Computed values

formula  space group  case  observed  theory  remark  result
IrB$_{2}$ (iridium diboride)  Pmmn  (100) surface plane, thickness t = 6.3 Å  -  DFT (PBEsol)  -  average DOS within approximately ±0.2 eV of the Fermi level 0.239 states/eV per atom
Ti2Ag5  I4/mmm  (110) surface, 6.1 Å film  -  EAM (force field)  -  surface energy 1.09 J/m^2
As1 O8 Sc2 V1  I$\bar{4}$m2  -  -  TASK  -  directional harmonic mean hole mass ⟨1/m$_{h}$*⟩⁻¹ 3.955 m₀
In5Sn2Bi4  P2/m  neutral Sn vacancy, 33-atom cell  -  HSE06 hybrid DFT  doubtful  average DOS within approximately ±0.4 eV of the Fermi level 0.422 states/eV per atom
Ti3AgAl4  P2/m  -  -  DFT (PBEsol)  -  formation energy per atom -0.32 eV atom⁻¹
Rb2MoO4  C2/m  N substituting for O (site 1 of 3), 1 in 16  -  DFT-LDA  -  calculated largest energy gap near the Fermi level 3.063 eV; calculated occupied-unoccupied gap 0.266 eV
Mo1 O6 Sc3  R$\bar{3}$  -  -  HSE06 hybrid DFT  -  calculated largest energy gap near the Fermi level 2.761 eV; calculated occupied-unoccupied gap 2.761 eV; max. atomic spin moment m$_{s}$ 1.930 Bohr magnetons
Mo2 Ta1 W5  Pbam  point defect V$_\text{W}^{×}$ (site 3 of 3), 32-atom simulation cell, with respect to the elemental phases  -  r2SCAN+SOC  doubtful: it includes the strain energy of another functional's geometry  energy of formation 3.87 eV
Cu1 Ga1 Y2(110) slab  P4/mmm  thickness t = 9.7 Å  -  r2SCAN+SOC  -  surface energy 1.13 J/m^2
Ag1 Sn5(010) slab  Cmmm  thickness t = 22.0 Å  -  DFT-LDA  doubtful: it includes the strain energy of another functional's geometry  surface energy 0.59 J/m^2
ordered In$_{0.5}$Ga$_{0.5}$S$_{0.5}$Se$_{0.5}$  P3m1  freestanding sheet, 2-layer-thick film  -  r2SCAN+D3(BJ)-ATM  doubtful  IP 5.99 eV
MgScGa  Pnma  -  -  DFT-LDA  -  average DOS within approximately ±0.4 eV of the Fermi level 0.623 states/eV per atom
Rb1 Sb1  P2$_{1}$/c  -  Rb1 Sb1 (P212121): formation enthalpy -100 kJ/mol (298.15 K, National Bureau of Standards selected value)  r2SCAN meta-GGA  -  formation energy per atom -0.58 eV atom⁻¹
SrCu3O4  P4/mmm  neutral Sr vacancy, 32-atom cell  -  DFT (PBEsol)  -  average displacement of first-nearest-neighbor atoms away from the defect site 0.124 Å; maximum host-atom displacement 0.168 Å
PtIn2  Fm-3m  Na substituting for In, 1 in 16  -  SCAN  doubtful: it includes the strain energy of another functional's geometry  energy of substitution 0.53 eV
Al1 F5 V1(001) slab  Immm  thickness t = 7.6 Å  -  r2SCAN+D3(BJ)-ATM  -  magnetization M 0.43 Bohr magnetons per atom